Simulation summary

We ran r2SCAN+U on NaSrFe2O6 [P4/mmm] and found that its energy of formation is -1.74 eV/atom. When PON [R32] is calculated with DFT-PBE, the energy of formation is -1.04 eV/atom. In the lab, PON (alloy, I-42d) shows a formation enthalpy of -1.284 eV/atom (298 K, high-temperature solution calorimetry in sodium molybdate melt). We ran r2SCAN+U on CsNiO$_2$ [C2/m] and found that its energy of formation is -1.23 eV/atom. We ran DFT (r2SCAN) on Rb$_2$KAlF$_6$ [Fm$\bar{3}$m] and found that its energy of formation is -3.44 eV/atom. We ran DFT (r2SCAN) on Ba$_2$AcNbO$_6$ [Imm2] and found that its energy of formation is -3.21 eV/atom. We ran r2SCAN+U on Na$_2$MnF$_4$ [Pbam] and found that its energy of formation is -2.97 eV/atom. When CsSrBr$_3$ [Cmcm] is calculated with DFT (r2SCAN), the energy of formation is -2.29 eV/atom. When SrSiF6 [R-3m] is calculated with r2SCAN0, the energy of formation is -3.92 eV/atom. We ran DFT (r2SCAN) on Ta6Ni7Ir2Pt5 [Cm] and found that its energy of formation is -0.56 eV/atom. When LuIr$_2$Ge [I4/mmm] (no spin) is calculated with DFT-PBE, the energy of formation is -0.47 eV/atom. We ran DFT (r2SCAN) on RhPtSi [Pnma] (no spin) and found that its energy of formation is -0.72 eV/atom. When Cs$_4$CdBi$_2$ [P4$_2$/mnm] is calculated with r2SCAN+rVV10, the energy of formation is -0.43 eV/atom.